Calculated properties

formula & symmetry & experimental value & theory & volume [Å^3/atom] \\
\hline
dimorphite (As4S3) & Pnma & volume = 26.08 Å³/atom (diffraction) & rev-vdW-DF2 & 26.3 \\
half-Heusler MnPtSn & F-43m & volume = 20.48 Å³/atom (diffraction) & B3LYP & 21.3 \\
C54 TiSi$_{2}$ & - & volume = 14.14 Å³/atom (diffraction) & vdW-DF2 & 15.1 \\
D022 Al$_{3}$V & - & - & LAK & 14.6 \\
orthorhombic BeSiN2 & Pna21 & volume = 8.36 Å³/atom (diffraction) & B3LYP & 8.4 \\
Tl$_{3}$AsS$_{4}$ & Pnma & volume = 27.39 Å³/atom (diffraction) & vdW-DF-cx & 26.7 \\
Sr(N3)2 & Fddd & - & DFT-LDA & 13.8 \\
Heusler Rh2MnSn & Fm-3m & volume = 15.20 Å³/atom (diffraction) & r2SCAN meta-GGA & 15.3 \\
Heusler AlNbNi$_{2}$ & - & - & BEEF-vdW & 13.6 \\
A15 Mo3Al & Pm-3n & - & HSE06+D3 & 14.3 \\
Os$_{2}$Si$_{3}$ & Pbcn & volume = 13.74 Å³/atom (diffraction) & DFT-LDA & 13.7 \\
Ba2CuTeO6 & C2/m & Ba2CuTeO6 (I4/m): volume = 13.50 Å³/atom (diffraction) & GGA-PBEsol & 14.1 \\
Na$_{2}$Zn$_{3}$Se$_{4}$O$_{12}$ & C2/c & volume = 14.16 Å³/atom (293 K, diffraction) & r2SCANh & 14.1 \\
Cr$_{5}$TlSe$_{8}$ & C2/m & volume = 20.76 Å³/atom (diffraction) & HSE06 hybrid DFT & 21.9 \\
wurtzite ZnO & P6$_{3}$mc & volume = 11.90 Å³/atom (298 K, diffraction) & r2SCAN meta-GGA & 11.8 \\
C15 Al$_{2}$Ca & Fd-3m & volume = 21.49 Å³/atom (diffraction) & BEEF-vdW & 21.2 \\